First-principles data

HSE06 gives PdSc2RuTe2 (P-4m2) a calculated band-gap energy of 0.7 eV. r2SCAN+rVV10 predicts that Ba2AuInO5 (P4/mmm) has a calculated band-gap energy of 0.8 eV. r2SCAN+rVV10 predicts that C11b TaNi2 has a calculated band-gap energy of 0.0 eV. PBEsol predicts that Ni2PdBe3 (P4/mmm) has a calculated band-gap energy of 0.0 eV. HSE06 gives PbInBr3 (R-3) a calculated band-gap energy of 3.1 eV. r²SCAN gives lithium perchlorate (LiClO4) (Pnma) a calculated band-gap energy of 7.0 eV. DD-r2SCANH with spin-orbit coupling predicts that CsSb2F7 (Fmm2) has a calculated band-gap energy of 7.0 eV. r²SCAN predicts that TlInSiTe4 (I-4) has a calculated band-gap energy of 1.5 eV. DD-r2SCANH with spin-orbit coupling gives LuYB2O6 (P-1) a calculated band-gap energy of 8.8 eV. r2SCAN+rVV10 gives KScBrCl2 (Cmcm) a calculated band-gap energy of 0.0 eV. HSE06 gives Ba2Mg2GeN4 (Ibam) a calculated band-gap energy of 2.9 eV. HSE06 gives CaCd(SeCN)4 (P-1) a calculated band-gap energy of 3.9 eV. HSE06 predicts that AgPbF3 (R3c) has a calculated band-gap energy of 4.3 eV. HSE06 predicts that NaBe2F5 (C2/c) has a calculated band-gap energy of 10.4 eV. HSE06+D3 predicts that potassium hexabromopalladate(IV) (K2PdBr6) (Fm-3m) has a calculated band-gap energy of 1.2 eV. HSE06 predicts that Rb2SeBr4 (P4/mmm) has a calculated band-gap energy of 2.4 eV. r2SCAN+D4 gives vanadyl hydroxide (VO(OH)2) (Amm2) a calculated band-gap energy of 1.4 eV. r²SCAN predicts that MgAuSb (F-43m) has a calculated band-gap energy of 0.0 eV. r²SCAN gives BiPdSe (P213) a calculated band-gap energy of 0.0 eV. Experimentally, BiPdSe (P213) has a band gap of 0 eV (a metal, no gap). r2SCAN+rVV10 gives CaRuSi (P4/nmm) a calculated band-gap energy of 0.0 eV. HSE06 gives SrZnSiSe4 (Ama2) a calculated band-gap energy of 3.1 eV. Experimentally, SrZnSiSe4 (orthorhombic) has a band gap of 1.93 eV. DD-r2SCANH with spin-orbit coupling gives SnClF (Pnma) a calculated band-gap energy of 5.2 eV. r2SCAN+rVV10 gives InSiTe3 (P-31m) a calculated band-gap energy of 0.7 eV. r²SCAN predicts that ScHfN2 (P6_3/mmc) has a calculated band-gap energy of 0.0 eV. evGW0 gives β-osmium tetraphosphide a calculated band-gap energy of 1.8 eV. In experiments on it, the band gap is 0.6 eV (h, triclinic, powder, 450 to 500 K, thermal gap, twice the resistivity activation energy, resistivity vs temperature). HSE06 gives LiZnB3C3 (C2/m) a calculated band-gap energy of 0.3 eV. r2SCAN+D4 gives beta-copper mercury iodide a calculated band-gap energy of 0.9 eV. Measurements on Cu2HgI4 (I-42m) find a band gap of 1.96 eV (film, optical measurement). HSE06 gives Cs2H(SH) (I4/m) a calculated band-gap energy of 4.0 eV. r2SCAN+rVV10 predicts that K2PdS2 (Immm) has a calculated band-gap energy of 1.3 eV. r2SCAN+rVV10 gives BeHI (P2_1/c) a calculated band-gap energy of 4.5 eV. r²SCAN gives Ra2PdZrO6 (R-3m) a calculated band-gap energy of 1.8 eV. r2SCAN+rVV10 predicts that ZrTiSb (I4/mmm) has a calculated band-gap energy of 0.0 eV.